Simulation summary

Measurements on LiSrAs (Pnma) find a volume of 23.13 Å³/atom (295 K, diffraction).
Q: What does HSE06 hybrid DFT give for LiSrAs [P63/mmc]?
A: The cell volume per atom is 23.7 Å3/atom.

Q: What does MS-PBEl give for hexagonal PdNbGe [P-62m]?
A: The calculated E_g is 0.00 eV.